Within optB88-vdW, Mg10Si3O14(OH)4 (space group Pnn2, no. 34) is found to have a calculated minimum direct band gap of 5.23 eV. Within r2SCANh, CaB4O7 (space group P21/c) is found to have a calculated minimum direct band gap of 7.32 eV. Within PBEsol, Dy2S3 (dysprosium(III) sulfide) (space group Pnma, no. 62) (remark: 4f levels left out) is found to have a calculated minimum direct band gap of 0.53 eV. In experiments on it, the band gap is 1.77 eV (orthorhombic). Within LAK, K3GdF6 (space group P21/c) is found to have a calculated minimum direct band gap of 6.44 eV. Within r2SCAN0, corundum-type Mg4Ta2O9 is found to have a calculated minimum direct band gap of 7.18 eV. Within OFR2, CdSb (cadmium antimonide) (space group Pbca, no. 61) is found to have a calculated minimum direct band gap of 0.49 eV. K2EuSiSe5 (space group P2_1/c, no. 14) was studied in r2SCAN+D3, where its calculated minimum direct band gap equals 0.45 eV. Experimentally, it has a band gap of 2.0 eV (monoclinic). InF3 (indium fluoride) (space group R-3c, no. 167) was studied in B3LYP, where its calculated minimum direct band gap equals 6.34 eV. As measured, InF3 (R-3c) has a band gap of 8.2 eV. Mg4Nb2O9 (space group P-3c1, no. 165) was studied in BLYP, where its calculated minimum direct band gap equals 3.60 eV. BaLa2In2S7 (space group Pbam, no. 55) (r2SCAN-optimized structure) was studied in LC-ωPBE, where its calculated minimum direct band gap equals 6.96 eV. Within B3LYP, KNbO3 (potassium niobate) (space group Pm-3m, no. 221) is found to have a calculated minimum direct band gap of 3.85 eV. Within optB88-vdW, KH3Se2O6 (potassium trihydrogen selenite) (space group Pbcn, no. 60) is found to have a calculated minimum direct band gap of 4.37 eV. Experiment gives it an optical gap of 4.9 eV (single crystal, 298 K, approximate value, optical absorption edge). tetragonal Ru2Ge3 was studied in revPBE, where its calculated minimum direct band gap equals 0.37 eV. Experimentally, it has a band gap of 0.34 eV (tetragonal high-temperature phase, high-temperature phase, gap derived from resistivity, resistivity vs temperature). CuFeSe2 (copper iron selenide) (space group P-42m, no. 111) (r2SCAN-optimized structure) was studied in PBE0, where its calculated minimum direct band gap equals 2.28 eV. Within vdW-DF3-opt2, zircon-type scandium phosphate is found to have a calculated minimum direct band gap of 4.89 eV. C-type lutetia was studied in PBE0, where its calculated minimum direct band gap equals 6.03 eV. When it is measured, the band gap is 5.5 eV. Within AM05, defect chalcopyrite HgGa2S4 (space group I-4) is found to have a calculated minimum direct band gap of 1.67 eV. Experimentally, it has a smallest direct gap of 2.85 eV (single crystal, 300 K, approximate, onset of direct transitions, Schottky barrier photosensitivity spectrum). Within PBE+U, cubic elpasolite Cs2KMnF6 is found to have a calculated minimum direct band gap of 1.78 eV. Within PBEsol, InVO4 (space group Cmcm) is found to have a calculated minimum direct band gap of 3.13 eV. Within HSE06+D3, BaSi2O5 (space group Pnma) is found to have a calculated minimum direct band gap of 6.89 eV. K2CuNbS4 (space group Fddd, no. 70) (at the r2SCAN+rVV10 geometry) was studied in an optimally tuned hybrid with spin-orbit coupling, where its calculated minimum direct band gap equals 3.88 eV. Within DD-r2SCANH with spin-orbit coupling, YVO4 (space group I41/amd) (on the r2SCAN structure) is found to have a calculated minimum direct band gap of 5.56 eV. Measurements on it find a band gap of 3.5 eV (host of activated phosphor). Within B3LYP, hercynite (iron aluminate) is found to have a calculated minimum direct band gap of 3.54 eV. Within LDA, LiZnN (space group F-43m) is found to have a calculated minimum direct band gap of 0.97 eV. In the lab, it shows a band gap of 1.98 eV (photoacoustic spectroscopy).